Calculated properties

Calculations on ZrMo4STe9 (space group Cm) with HSE yield a theoretical band gap of 0.00 eV.
Calculations on Sn2Cu2Y (space group P4/nmm) with HSE12s yield a theoretical band gap of 0.00 eV.
Calculations on Rh4Zr4SbAs3 (space group P-43m) (-2.25% uniaxial strain along [001], other dimensions held) with r²SCAN yield a theoretical band gap of 1.30 eV.
Calculations on phosphorus (space group Pa-3) (at 1.5 GPa) with rev-vdW-DF2 yield a theoretical band gap of 0.00 eV. Experiment gives P (orthorhombic black phosphorus (A17), Cmce) at ambient pressure a band gap of 0.28 eV (optical spectroscopy).
With HSE06+D3(BJ), we obtain for HfTiSSe3 (space group Pm) a theoretical band gap of 0.51 eV.
With r²SCAN, we obtain for VCo2Sn (space group Fm-3m) a theoretical band gap of 0.00 eV.
With HSE, we obtain for Sn3CdTe4 (space group R-3m) (remark: doubtful: so small a gap may close between the k-points) a theoretical band gap of 0.05 eV. In experiments on Sn3CdTe4 (rock salt, Fm-3m), the optical gap is 0.8 eV (film, 298 K, direct, approximate, optical transmission).
With DD-r2SCANH, we obtain for C6H12Bi2O8 (space group P-1) a theoretical band gap of 4.39 eV.